{"formula": "Tl3La2CeTe6", "sg": "C2/m", "xc": "r2SCAN+rVV10 shifted to the HSE06 gap", "refractive index at long wavelengths": 2.71, "electronic permittivity": 7.32, "refractive index at 589 nm": 2.95, "birefringence at long wavelengths": 0.001, "birefringence at 589 nm": 0.026, "onset of direct absorption at 1 per μm [eV]": 2.89}
{"formula": "rhombohedral NaCrSeS", "sg": "R3m, no. 160", "xc": "r2SCAN shifted to the HSE06 gap", "refractive index at long wavelengths": 2.66, "electronic permittivity": 7.08, "refractive index at 589 nm": 3.06, "birefringence at long wavelengths": 0.291, "birefringence at 589 nm": 0.454, "onset of direct absorption at 1 per μm [eV]": 2.39}
{"formula": "trigonal FrK2I3", "sg": "P-3m1, no. 164", "xc": "r2SCAN+rVV10 shifted to the HSE06 gap", "refractive index at long wavelengths": 1.73, "electronic permittivity": 3.00, "refractive index at 589 nm": 1.77, "birefringence at long wavelengths": 0.009, "birefringence at 589 nm": 0.011, "Abbe number": 27}
{"formula": "tetragonal Rb2K2OAt2", "sg": "I4/mmm, no. 139", "xc": "r2SCAN+rVV10 shifted to the HSE06 gap", "refractive index at long wavelengths": 1.78, "electronic permittivity": 3.17, "refractive index at 589 nm": 1.87, "birefringence at long wavelengths": 0.039, "birefringence at 589 nm": 0.063, "onset of direct absorption at 1 per μm [eV]": 2.23}
{"formula": "CaCdF4", "sg": "P4/mmm", "xc": "r2SCAN shifted to the HSE06 gap", "refractive index at long wavelengths": 1.52, "electronic permittivity": 2.32, "refractive index at 589 nm": 1.53, "birefringence at long wavelengths": 0.000, "birefringence at 589 nm": 0.000, "Abbe number": 83}
{"formula": "Ca2(O2)Br3", "sg": "C2/m", "xc": "r2SCAN+rVV10 shifted to the HSE06 gap", "refractive index at long wavelengths": 1.79, "electronic permittivity": 3.20, "refractive index at 589 nm": 1.83, "birefringence at long wavelengths": 0.087, "birefringence at 589 nm": 0.103, "Abbe number": 24}
{"formula": "C12H8CdN4O2", "sg": "P21/c", "xc": "r2SCAN+rVV10 shifted to the HSE06 gap", "refractive index at long wavelengths": 1.86, "electronic permittivity": 3.46, "refractive index at 589 nm": 1.97, "birefringence at long wavelengths": 0.419, "birefringence at 589 nm": 0.527, "Abbe number": 7.4}
{"formula": "rhombohedral Fr3(B12H12)Cl", "sg": "R-3m, no. 166", "xc": "r2SCAN shifted to the HSE06 gap", "refractive index at long wavelengths": 1.76, "electronic permittivity": 3.10, "refractive index at 589 nm": 1.78, "birefringence at long wavelengths": 0.003, "birefringence at 589 nm": 0.003, "Abbe number": 44}
{"formula": "Tl2WI2Cl4", "sg": "C2/m", "xc": "r2SCAN+U+rVV10 shifted to the HSE06 gap", "refractive index at long wavelengths": 2.29, "electronic permittivity": 5.24, "refractive index at 589 nm": 2.45, "birefringence at long wavelengths": 0.089, "birefringence at 589 nm": 0.121, "onset of direct absorption at 1 per μm [eV]": 2.99}
{"formula": "monoclinic KLiLa2Br8", "sg": "P2/m, no. 10", "xc": "r2SCAN+rVV10 shifted to the HSE06 gap", "refractive index at long wavelengths": 1.81, "electronic permittivity": 3.27, "refractive index at 589 nm": 1.85, "birefringence at long wavelengths": 0.082, "birefringence at 589 nm": 0.093, "Abbe number": 27}
{"formula": "Sr2P4O12·6H2O", "sg": "P-1", "xc": "r2SCAN shifted to the HSE06 gap", "refractive index at long wavelengths": 1.54, "electronic permittivity": 2.36, "refractive index at 589 nm": 1.55, "birefringence at long wavelengths": 0.027, "birefringence at 589 nm": 0.028, "Abbe number": 85}
{"formula": "tetragonal NaPbBrF2", "sg": "P4mm, no. 99", "xc": "r2SCAN shifted to the HSE06 gap", "refractive index at long wavelengths": 1.78, "electronic permittivity": 3.18, "refractive index at 589 nm": 1.83, "birefringence at long wavelengths": 0.101, "birefringence at 589 nm": 0.118, "Abbe number": 25}
{"formula": "monoclinic TlCoCrCl6", "sg": "C2, no. 5", "xc": "r2SCAN+U+rVV10 shifted to the HSE06 gap", "refractive index at long wavelengths": 1.92, "electronic permittivity": 3.68, "refractive index at 589 nm": 1.98, "birefringence at long wavelengths": 0.016, "birefringence at 589 nm": 0.019, "Abbe number": 18}
{"formula": "cubic Mn3B7O13Br", "sg": "F-43c, no. 219", "xc": "r2SCAN+U shifted to the HSE06 gap", "refractive index at long wavelengths": 1.76, "electronic permittivity": 3.09, "refractive index at 589 nm": 1.78, "Abbe number": 60, "onset of direct absorption at 1 per μm [eV]": 5.73, "calculated onset above band gap [eV]": 0.31}
{"formula": "monoclinic Tl2CaCeS4", "sg": "P2/m, no. 10", "xc": "r2SCAN+rVV10 shifted to the HSE06 gap", "refractive index at long wavelengths": 2.62, "electronic permittivity": 6.87, "refractive index at 589 nm": 3.00, "birefringence at long wavelengths": 0.177, "birefringence at 589 nm": 0.313, "onset of direct absorption at 1 per μm [eV]": 1.95}
{"formula": "monoclinic K3GaSe3", "sg": "P21/c, no. 14", "xc": "r2SCAN+rVV10 shifted to the HSE06 gap", "refractive index at long wavelengths": 2.04, "electronic permittivity": 4.17, "refractive index at 589 nm": 2.14, "birefringence at long wavelengths": 0.041, "birefringence at 589 nm": 0.050, "Abbe number": 14}
{"formula": "beta-tin(II) selenide", "xc": "r2SCAN+rVV10 shifted to the HSE06 gap", "refractive index at long wavelengths": 4.58, "electronic permittivity": 21.0, "refractive index at 589 nm": 5.85, "birefringence at long wavelengths": 1.273, "birefringence at 589 nm": 2.475, "onset of direct absorption at 1 per μm [eV]": 0.78, "expt.": "SnSe (Pnma): refractive index 3.595 (extrapolated to infinite wavelength), electronic permittivity 18 (single crystal, along b, 295 K, far-infrared reflectance)"}
{"formula": "rhombohedral Cs2B12Br12", "sg": "R-3, no. 148", "xc": "r2SCAN+rVV10 shifted to the HSE06 gap", "refractive index at long wavelengths": 1.82, "electronic permittivity": 3.33, "refractive index at 589 nm": 1.86, "birefringence at long wavelengths": 0.002, "birefringence at 589 nm": 0.003, "Abbe number": 36}
{"formula": "trigonal BaAg2S2", "sg": "P-3m1, no. 164", "xc": "r2SCAN shifted to the HSE06 gap", "refractive index at long wavelengths": 2.47, "electronic permittivity": 6.10, "refractive index at 589 nm": 2.76, "birefringence at long wavelengths": 0.005, "birefringence at 589 nm": 0.017, "onset of direct absorption at 1 per μm [eV]": 2.01}
{"formula": "KAgSO4", "sg": "P31c", "xc": "r2SCAN shifted to the HSE06 gap", "refractive index at long wavelengths": 1.60, "electronic permittivity": 2.56, "refractive index at 589 nm": 1.61, "birefringence at long wavelengths": 0.011, "birefringence at 589 nm": 0.012, "Abbe number": 60}
{"formula": "BaMnVF7", "sg": "C2/c", "xc": "r2SCAN+U shifted to the HSE06 gap", "refractive index at long wavelengths": 1.58, "electronic permittivity": 2.49, "refractive index at 589 nm": 1.60, "birefringence at long wavelengths": 0.039, "birefringence at 589 nm": 0.043, "Abbe number": 47}
{"formula": "cubic TiFeRuSn", "sg": "F-43m, no. 216", "xc": "r2SCAN shifted to the HSE06 gap", "refractive index at long wavelengths": 6.02, "electronic permittivity": 36.3, "refractive index at 589 nm": 4.21, "onset of direct absorption at 1 per μm [eV]": 0.35, "calculated onset above band gap [eV]": 0.27, "onset of direct absorption at 10 per μm [eV]": 0.99}
{"formula": "triclinic TlNpH2Cl8", "sg": "P-1, no. 2", "xc": "r2SCAN+rVV10 shifted to the HSE06 gap", "refractive index at long wavelengths": 1.89, "electronic permittivity": 3.56, "refractive index at 589 nm": 1.95, "birefringence at long wavelengths": 0.099, "birefringence at 589 nm": 0.116, "onset of direct absorption at 1 per μm [eV]": 2.79}
{"formula": "RbK2VF5", "sg": "Immm", "xc": "r2SCAN+U shifted to the HSE06 gap", "refractive index at long wavelengths": 1.46, "electronic permittivity": 2.13, "refractive index at 589 nm": 1.47, "birefringence at long wavelengths": 0.009, "birefringence at 589 nm": 0.011, "Abbe number": 69}
{"formula": "triclinic Ba4Pb2Zn4B14O31", "sg": "P1, no. 1", "xc": "r2SCAN shifted to the HSE06 gap", "refractive index at long wavelengths": 1.74, "electronic permittivity": 3.02, "refractive index at 589 nm": 1.76, "birefringence at long wavelengths": 0.076, "birefringence at 589 nm": 0.083, "Abbe number": 45}
{"formula": "monoclinic Na2PmHoS4", "sg": "P2/m, no. 10", "xc": "r2SCAN shifted to the HSE06 gap", "refractive index at long wavelengths": 2.23, "electronic permittivity": 4.97, "refractive index at 589 nm": 2.34, "birefringence at long wavelengths": 0.122, "birefringence at 589 nm": 0.152, "Abbe number": 14}
{"formula": "rhombohedral K3Sc3ZrSe8", "sg": "R-3m, no. 166", "xc": "r2SCAN+rVV10 shifted to the HSE06 gap", "refractive index at long wavelengths": 2.50, "electronic permittivity": 6.25, "refractive index at 589 nm": 2.87, "birefringence at long wavelengths": 0.274, "birefringence at 589 nm": 0.553, "onset of direct absorption at 1 per μm [eV]": 2.05}
{"formula": "triclinic C10H22MnN4O16P4", "sg": "P-1, no. 2", "xc": "r2SCAN+U+rVV10 shifted to the HSE06 gap", "refractive index at long wavelengths": 1.64, "electronic permittivity": 2.68, "refractive index at 589 nm": 1.65, "birefringence at long wavelengths": 0.131, "birefringence at 589 nm": 0.139, "Abbe number": 54}
{"formula": "orthorhombic SrLaGa3O7", "sg": "Cmm2, no. 35", "xc": "r2SCAN shifted to the HSE06 gap", "refractive index at long wavelengths": 1.80, "electronic permittivity": 3.25, "refractive index at 589 nm": 1.83, "birefringence at long wavelengths": 0.042, "birefringence at 589 nm": 0.044, "Abbe number": 43, "expt.": "SrLaGa3O7 (melilite, P-421m): refractive index 1.82 (single crystal, at 633 nm, Pr-doped)"}
{"formula": "orthorhombic CsSr4(BO3)3", "sg": "Ama2, no. 40", "xc": "r2SCAN shifted to the HSE06 gap", "refractive index at long wavelengths": 1.73, "electronic permittivity": 2.99, "refractive index at 589 nm": 1.75, "birefringence at long wavelengths": 0.021, "birefringence at 589 nm": 0.022, "Abbe number": 61}
{"formula": "triclinic CaCrP2O7", "sg": "P-1, no. 2", "xc": "r2SCAN+U shifted to the HSE06 gap", "refractive index at long wavelengths": 1.66, "electronic permittivity": 2.76, "refractive index at 589 nm": 1.68, "birefringence at long wavelengths": 0.031, "birefringence at 589 nm": 0.032, "Abbe number": 70}
{"formula": "monoclinic K3Tl3OsO8", "sg": "C2/m, no. 12", "xc": "r2SCAN shifted to the HSE06 gap", "refractive index at long wavelengths": 2.90, "electronic permittivity": 8.41, "birefringence at long wavelengths": 1.541, "birefringence at 589 nm": 0.904, "onset of direct absorption at 1 per μm [eV]": 1.28, "calculated onset above band gap [eV]": 0.09}